formula; space group; method; remark; energy of formation [eV/atom]; expt.
rock-salt EuTe; -; vdW-DF2; -; -1.73; formation enthalpy = -389.9 kJ/mol (rock-salt, 298 K)
bismuthinite (Bi2S3); Pnma; r2SCANh; -; -0.41; formation enthalpy = -143 kJ/mol (298 K)
orthorhombic ZnAs; -; AM05; -; -0.10; -
Pb4(BO3)2(SO4); P21/c, no. 14; optB86b-vdW; -; -1.76; -
cadmium antimonide (CdSb); Pbca, no. 61; PBE; -; -0.05; formation enthalpy = -15.1 kJ/mol, or -0.0783 eV/atom (298 K)
Na2In2GeSe6; Cc; r2SCAN+D3; -; -0.84; -
Sn4As3; R-3m; r2SCAN+D3; -; -0.08; -
L12 PdAu3; Pm-3m; HSE06; -; -0.09; PdAu3 (alloy, Fm-3m): formation enthalpy = -32 kJ/mol (298 K, direct reaction calorimetry)
demicheleite-(I) (BiSI); Pnma; r²SCAN; -; -0.49; formation enthalpy = -0.42 eV per atom (at 298 K, by electromotive force measurements)
dolomite CaMg(CO3)2; -; PBE; -; -2.16; formation enthalpy = -2324.5 kJ/mol (dolomite, 298 K)
tetragonal PdS; -; BEEF-vdW; -; -0.34; formation enthalpy = -75 kJ/mol (298 K, thermochemical tables)
SrHI3O9; P21/c; RPBE; it relaxed far from the starting structure; -0.69; -
lead fluoride (PbF2); Fm-3m, no. 225; vdW-DF3-opt2; -; -2.47; formation enthalpy = -2.3359 eV/atom (beta)
CuMnO2; C2/m; HSE06; -; -1.42; -
B2 IrAl; Pm-3m; r2SCAN+D4; -; -1.05; formation enthalpy = -185.5 kJ/mol (powder, direct synthesis calorimetry)
thulium cadmium sulfide (Tm2CdS4); Fd-3m, no. 227; MS2; -; -1.78; -